[DFT-PBEsol] Cr2Nb2CN2 (Imm2) (remark: doubtful): volume = 11 Å³/atom
[DFT-PBEsol] HgSrAs (P-6m2): volume = 27 Å³/atom
[PET-MAD-S 1.6 (machine-learned potential)] Ba2Cu2BiAs (Pmma): volume = 28 Å³/atom
[SevenNet-0 (machine-learned potential)] CdMg2S2Te (P3m1): volume = 22 Å³/atom
[PET-OMAD-S (machine-learned potential)] CrLiKO4 (I-4): volume = 17 Å³/atom; vs experiment: CrLiKO4 (Pna21): volume 15.01 Å³/atom (diffraction)
[DFT-r2SCAN] AuCuSb2O2Se2 (P-4m2): volume = 17 Å³/atom
[MACE-MPA-0 (machine-learned potential)] ZnRu3 (Imm2): volume = 14 Å³/atom
[SevenNet-0 (machine-learned potential)] GaGdO3 (Cmcm): volume = 11 Å³/atom